DFT results

| Compound | Symmetry | Theory | Result | measured |
|---|---|---|---|---|
| Tl2Cd2ICl5 | Imm2 | r²SCAN+rVV10 | mass density 5.44 g/cc; decomposition energy ΔEd (compound minus competing phases) 51 meV/atom; atomization energy per atom 2.76 eV per atom | - |
| La-Au-Tl compound La2AuTl | P4/mmm | DFT-r2SCAN | mass density 9.71 g/cc; atomization energy per atom 4.02 eV per atom; N(EF) 0.955 per eV per atom | - |
| NbReO6 | R3 | r²SCAN+U | calculated direct gap Eg^dir 2.18 eV | - |
| Li2CoMnO4 | P2/m | r²SCAN+U | mass density 4.54 g/cc; decomposition energy ΔEd (compound minus competing phases) 37 meV/atom | - |
| NaAsSe2 | Cc | GW (G0W0 from r²SCAN) | calculated energy band gap 2.19 eV | NaAsSe2 (Pc): band gap 1.75 eV (powder, optical absorption edge) |
| Ba5Te3I4 | C2/m | DFT-r2SCAN | formation energy from the elements -2.02 eV per atom | - |
| Tl2Hg3S4 | P3m1 | r²SCAN+rVV10 | mass density 7.86 g/cc; atomization energy per atom 2.38 eV per atom | - |
| platinum mercury arsenide Pt5HgAs | P4/mmm | DFT-r2SCAN | mass density 17.93 g/cc; decomposition energy ΔEd (compound minus competing phases) 23 meV/atom; atomization energy per atom 4.67 eV per atom; N(EF) 0.39 per eV per atom | - |
| NiBe2 | Fddd | DFT-PBE | mass density 4.91 g/cc; decomposition energy ΔEd (compound minus competing phases) 20 meV/atom; atomization energy per atom 4.41 eV per atom; N(EF) 0.27 per eV per atom | - |
| lanthanum tungsten oxide La2WO6 | I-42m | DFT-PBE | calculated energy band gap 4.10 eV | - |
| TlPbCl3 (thallium lead trichloride) | Cmcm | r²SCAN+rVV10 | mass density 5.74 g/cc; decomposition energy ΔEd (compound minus competing phases) 32 meV/atom; atomization energy per atom 3.22 eV per atom | - |
| Si16Sb6As32Te9 | P-3 | r²SCAN+rVV10 | mass density 4.72 g/cc; decomposition energy ΔEd (compound minus competing phases) 39 meV/atom; atomization energy per atom 3.47 eV per atom | - |
| titanium iron osmium silicide Ti3Fe2Os2Si | R-3m | DFT-HSE06 | calculated direct gap Eg^dir 0.93 eV | - |
| NiTeSe | P3m1 | DFT-PBE | mass density 7.09 g/cc; decomposition energy ΔEd (compound minus competing phases) 0 meV/atom; atomization energy per atom 3.51 eV per atom; N(EF) 0.45 per eV per atom | NiTeSe (kitkaite, P-3m1): density 7.19 g/cm³ (from lattice constants, X-ray) |
| double perovskite La2FeCrO6 | P21/c | r²SCAN+U | net spin moment 0.00 Bohr magnetons per atom | - |
| tantalum niobium silicide TaNbSi | P4/mbm | DFT-PBE | formation energy from the elements -0.58 eV per atom | - |
| LuBi2O4Cl | P4/mmm | DFT-HSE06 | formation energy from the elements -2.03 eV per atom | - |
| thallium magnesium fluoride Tl2MgF4 | I4/mmm | DFT-HSE06 | calculated direct gap Eg^dir 4.81 eV; mass density 7.03 g/cc | - |
| ThTe2I2 | C2/m | DFT-HSE06 | calculated direct gap Eg^dir 1.58 eV | - |
| iron nickel germanide Fe5Ni4Ge4 | P-43m | DFT-r2SCAN | largest local moment 3.17 μ_B; magnetization 1.14 T; absolute value of the spin polarization at EF 16 %; min(E_non-FM) − EFM 32 meV per magnetic atom | - |
| δ-manganese orthogermanate | - | r²SCAN+U | cell volume per atom 10.3 Å3/atom | - |
| Ba8Mn13Ge3O40 | P-1 | r²SCAN+U | cell volume per atom 12.8 Å3/atom | - |
| γ-tantalum oxynitride | - | DFT-HSE06 | calculated direct gap Eg^dir 3.66 eV | smallest direct gap 2.59 eV (powder, optical) |
| Li2HfO3 (lithium hafnate) | C2/c | r²SCAN0 | calculated energy band gap 7.20 eV | - |